First-principles data

Task: estimate the PET-MAD-S 1.6 (machine-learned potential) result for B1 In1 N2 (space group #160).
Answer: E_form 0.05 eV per atom

Q: What does PET-OMat-S (machine-learned potential) give for Al2 Co1 Ni1 (space group #65)?
A: The E_form is -0.62 eV per atom.

Task: estimate the PBE+U result for Ba2 Co1 Mn1 O5 (space group #46).
Answer: lattice parameter along the a axis 5.683 angstrom, b-axis length 5.719 angstrom and lattice parameter c 16.43 angstrom

Q: What does HSE06@PBE give for GeSiN2O (space group Cc) (+3% biaxial strain in the (010) plane)?
A: The computed bandgap energy is 4.84 eV.

Task: estimate the revPBE result for Al1 Ba2 O6 Ta1 (space group #123).
Answer: directionally averaged hole effective mass (harmonic mean) 1.447 m_e

Q: What does DFT-LDA give for ordered W0.25Mo0.75 (space group #10)?
A: The density of states N(E) averaged over approximately E_F ± 0.2 eV is 0.591 states/eV per atom.

Task: estimate the r2SCAN meta-GGA result for Au3In4Sn2 (space group P3m1).
Answer: lattice parameter along the a axis 4.653 angstrom, lattice parameter c 11.63 angstrom, mass density 9.803 g/cc and mean distance to the closest neighbouring atom 2.858 angstrom

Q: What does DFT (PBEsol) give for O3 Pb1 Ti1 (space group #160)?
A: The volume is 12.5 Å³ per atom.
Experiment gives O3 Pb1 Ti1 (P4mm) a volume of 12.62 Å³/atom (298 K, diffraction).

Task: estimate the revPBE result for Ni2 Pt1 Si4 Ti1 (space group #6) (10 GPa).
Answer: volume 13.3 Å³ per atom

Q: What does r2SCAN meta-GGA give for Si4 Ti3 W1 (space group #25) (2 GPa)?
A: The lattice parameter along the a axis is 2.984 angstrom, the b-axis length is 8.114 angstrom, the lattice parameter c is 4.812 angstrom, the mass density is 6.267 g/cc, the mean distance to the closest neighbouring atom is 2.609 angstrom and the smallest first-neighbour distance of tungsten is 2.587 angstrom.

Q: What does DFT (PBE) give for TaSbO5 (space group P2/m) (+1.6% biaxial strain in the (001) plane)?
A: The lattice parameter along the a axis is 6.931 angstrom, the b-axis length is 3.920 angstrom, the lattice parameter c is 7.757 angstrom, the mass density is 6.331 g/cc, the mean distance to the closest neighbouring atom is 1.956 angstrom and the smallest first-neighbour distance of oxygen is 1.904 angstrom.

Q: What does MACE-MPA-0 (machine-learned potential) give for Ag1 In1 O1 (space group #67)?
A: The E_form is -0.38 eV per atom.

Q: What does DFT (PBE) give for Al4 Au1 Mn1 (space group #97) (uniaxial strain ε = +0.75% along [001])?
A: The magnetic moment per atom is 0.36 μB/atom.

Task: estimate the LAK result for Hf1 O9 Pb3 Zr2 (space group #65) (remark: doubtful: it includes the strain energy of another functional's geometry).
Answer: E_form -2.84 eV per atom

Q: What does DFT (PBE) give for hcp Co (biaxially strained by -3% in the (0001) plane)?
A: The density of states N(E) averaged over approximately E_F ± 0.2 eV is 0.918 states/eV per atom, the avg. Fermi velocity v_F is 3.428 10⁵ m/s, the spin polarisation in the vicinity of the Fermi level is -66.74 %, the largest local spin magnetic moment μ_spin is 1.580 μ_B, the strain energy is 32.81 meV/atom and the half-trace of the in-plane stress tensor (compression negative) is -16.98 GPa.
Experimentally, unstrained Co (P63/mmc) has an ordered moment of 1.71 μB (powder, for Co).

Task: estimate the PBE+D3(BJ) result for Bi2 Sb2 Se3 Te3 (space group #8) (uniaxial strain ε = -2% along [010]).
Answer: lattice parameter along the a axis 19.75 angstrom, b-axis length 4.126 angstrom, lattice parameter c 7.332 angstrom, mass density 7.168 g/cc, mean distance to the closest neighbouring atom 2.917 angstrom and smallest first-neighbour distance of selenium 2.797 angstrom